DFT results

gamma-TiCu (P4/nmm, #129) / r2SCAN meta-GGA / volume 14.1 Å³ per atom [experiment: volume 14.22 Å³/atom (diffraction)]
Fe6Ge2B (P-62m) / r2SCAN meta-GGA / energy of the cheapest swap of two unlike atoms 1.43 eV
Ba₂Pd₉Sb₃ (C2/c, #15) / DFT (PBEsol) / volume 19.5 Å³ per atom
BaAlF5 (P212121), (001) surface / r2SCAN meta-GGA / ionization potential 7.56 eV
(321)-oriented AcAl₁₂ surface (I4/mmm, #139) / r2SCAN meta-GGA / surface energy 0.96 J/m²
Nb₂SiC (P6₃/mmc, #194) / r2SCAN meta-GGA / shear modulus 118 GPa / Young's modulus 299 GPa
VWSe4 (Pmmn) / r²SCAN+rVV10 / volume 20.6 Å³ per atom
ScIn2 (Cmmm), (151) surface / r²SCAN+rVV10 / surface energy 1.16 J/m²
CdAlBiTe (Pmm2) / r2SCAN meta-GGA / density 5.86 g/cm³ / cohesive energy 2.53 eV/atom / states at Fermi level 0.005 per eV per atom
Ta₅W₅Mo₂ (C2/m, #12) / r2SCAN meta-GGA / net moment 0.00 μB per atom
DyCo₄In (F4̄3m, #216) / r2SCAN meta-GGA / density 9.67 g/cm³ / energy above competing phases 94 meV/atom / states at Fermi level 1.17 per eV per atom
barium hypomanganate (Ba₃Mn₂O₈) (R3̄m, #166) / r²SCAN+rVV10 / largest atomic moment 1.43 μB / magnetisation 0.00 T / lead of parallel spins over the best other order -3 meV per magnetic atom